First-principles data

Compound & Space group & Case & Theory & Remark & Result & experiment \\
\hline
AlNbO4 & P-4m2, #115 & at 2 GPa & DFT (PBE) & doubtful & electron effective mass 0.73 mₑ & - \\
ordered CuAl0.5Ga0.5O2 & P-3m1, #164 & - & r2SCAN meta-GGA & - & calculated minimum direct energy gap 2.395 eV & - \\
Li2MnO2 & P-3m1 & +1.5% uniaxial strain along [0001] & rigid-ion Morse (force field) & - & mean atomic volume 9.4 Å³ per atom & unstrained Li2MnO2 (P-3m1): volume = 9.38 Å³/atom (diffraction) \\
Zr2MoRu3Si3 & Amm2, #38 & ε_[100] = +2%, uniaxial & r2SCAN+rVV10 & - & density of states N(E) averaged over approximately EF ± 0.2 eV 0.547 states/eV per atom & - \\
Cs2AgSbI6 & P4/mmm, #123 & (100)-plane biaxial strain: +2.4% & WC & - & mean atomic volume 44.4 Å³ per atom & - \\
Cd2ZnTe3 & Cm, #8 & Cm ordered phase & DFT (PBEsol) & - & directionally averaged hole effective mass (harmonic mean) 0.155 mₑ; ΔE vs. Imm2 order 4.638 meV/atom & - \\
EuSn3 & P4/mmm & - & optB88-vdW+U & - & total magnetic moment per atom 0.00 Bohr magnetons per atom & - \\
In4O4SeS & P-6m2, #187 & - & r2SCAN meta-GGA & - & formation energy from the elements -1.35 eV atom⁻¹ & - \\
VO2 & I4_1/amd, #141 & - & DFT (PBEsol) & - & mean atomic volume 10.6 Å³ per atom & VO2 (P21/c): volume = 9.84 Å³/atom (diffraction) \\
TaNb2P3 & Immm & - & r2SCAN meta-GGA & - & mean atomic volume 16.3 Å³ per atom & - \\
VPt3SSe7 & P3m1 & - & PBE+D3(BJ) & - & formation energy from the elements -0.45 eV atom⁻¹ & - \\
L12 TiZn3 & - & - & r2SCAN meta-GGA & - & incompressibility 113 GPa & - \\
ordered BaGeS1.5Se1.5 & C2/m, #12 & - & HSEsol & - & calculated band-gap energy 0.00 eV & - \\
CsLaAl2Ge2 & Pmm2 & - & DFT-LDA & - & density of states N(E) averaged over approximately EF ± 0.2 eV 0.638 states/eV per atom & - \\
NbCoCu & Imma, #74 & ε_[001] = +1.2%, uniaxial & DFT (PBEsol) & - & total magnetic moment per atom 0.06 Bohr magnetons per atom & - \\
Zr6CN5 & C2/m, #12 & - & SevenNet-l3i5 (machine-learned potential) & - & formation energy from the elements -1.61 eV atom⁻¹ & - \\
rock-salt ZnSe & - & - & rSCAN & - & density of states N(E) averaged over approximately EF ± 0.2 eV 0.180 states/eV per atom; average band velocity magnitude at EF 4.770 10⁵ m/s & - \\
NaMgSb & P4/nmm, #129 & - & HSE06@PBE & - & calculated band-gap energy 1.56 eV & - \\
MnOTe & Imm2, #44 & (001)-plane biaxial strain: -2% & DFT (PBEsol) & - & a-axis lattice constant 6.742 angstrom; lattice constant b 6.742 angstrom; lattice parameter c 9.734 angstrom; D_calc 5.960 g/cm3; mean nearest-neighbor separation 2.154 angstrom; shortest Te nearest-neighbour distance 2.643 angstrom & unstrained MnOTe (phase not stated): density = 5.08 g/cm³ (powder) \\
LiBiO3 & R-3c & - & DFT (PBE) & doubtful & average electronic part of the relative permittivity 7.458 & - \\
TiCrC2 & P4/mmm, #123 & - & DFT (PBEsol) & doubtful & lowest Γ-point phonon frequency excluding acoustic modes (imaginary reported as negative) 243.1 cm⁻¹ & - \\
HfSe2 & - & two-dimensional (2D) nanosheet, uniaxial ΔL/L0 = +1.6% along the in-plane direction orthogonal to a shortest lattice vector & DFT (PBEsol) & - & conduction band minimum below the vacuum level 5.03 eV & - \\
TiGeSi & P2 & - & DFT (PBE) & - & a-axis lattice constant 4.931 angstrom; lattice constant b 8.466 angstrom; lattice parameter c 5.002 angstrom; D_calc 5.430 g/cm3; mean nearest-neighbor separation 2.595 angstrom; lattice parameter β (conventional cell) 119.5 degrees & - \\
NiHI & P63/mmc & on the lattice of VHI & r2SCAN meta-GGA & - & total magnetic moment per atom 0.33 Bohr magnetons per atom & - \\